Calculated properties

rhombohedral Ga2TeSe (R3m, #160) / PBE+D3 / K_0: 27 GPa
Mn2HfSnO6 (R3) / MACE-MPA-0 (machine-learned potential) / K_0: 172 GPa
hexagonal HfTiGe2 (P-6m2, #187) / DFT (PBEsol) / K_0: 126 GPa
trigonal Al3Ni2Rh (P-3m1, #164) / DFT (PBE) / K_0: 169 GPa
tetragonal Ni4Pd2PtMn (P4mm, #99) / PET-OMat-S (machine-learned potential) / K_0: 165 GPa
trigonal Mo5WN6 (P-3m1, #164) / PET-OMAD-S (machine-learned potential) / K_0: 349 GPa
rock-salt GeS (Fm-3m) / DFT (PBEsol) / K_0: 72 GPa [experimental value: GeS (alpha-SnS type, Pnma): bulk modulus = 40.7 GPa]
tetragonal HfZrSr2O6 (P4mm, #99) / MACE-MPA-0 (machine-learned potential) / K_0: 142 GPa
cubic Ti4C3N (Pm-3m, #221) / PET-MAD-S 1.6 (machine-learned potential) / K_0: 255 GPa
BeHg2S2Se (P3m1) / MACE-MPA-0 (machine-learned potential) / K_0: 52 GPa
orthorhombic GaSc3N4 (Pmmm, #47) / DFT (r2SCAN) / K_0: 215 GPa
tetragonal Ir2CoSi6 (I4/mmm, #139) / PET-OMat-S (machine-learned potential) / K_0: 163 GPa
trigonal GaCoNa2O4 (P-3m1, #164) / SevenNet-0 (machine-learned potential) / K_0: 87 GPa
LaPb3 (Pm-3m) / DFT (PBE) / K_0: 46 GPa
orthorhombic Ta2P3 (Pnma, #62) / PET-OMAD-S (machine-learned potential) / K_0: 165 GPa
CaMnO3 (Pm-3m), at 2.5 GPa / PET-OMat-S (machine-learned potential) / K_0: 151 GPa [experimental value: CaMnO3 (orthorhombic perovskite, Pnma): bulk modulus = 171 GPa (powder, angle-dispersive XRD under pressure)]